In the lab, unstrained CuTi (P4/nmm) shows a volume of 14.22 Å³/atom (diffraction). We ran PET-OMAD-S (machine-learned potential) on γ-CuTi in #129 ((001)-plane biaxial strain: +2.25%) and found that its cell volume per atom is 14.2 Å³/atom. We ran PBE on MgCaSrBaSi2O8 in #156 (uniaxially strained by +3% along [0001]) and found that its cell volume per atom is 13.4 Å³/atom. When TiSi2O6 in #5 ((001)-plane biaxial strain: +0.75%) is calculated with MACE-MPA-0+D3(BJ) (machine-learned potential), the cell volume per atom is 14.6 Å³/atom. When RuV2B2 in #128 is calculated with PBE, the cell volume per atom is 10.1 Å³/atom.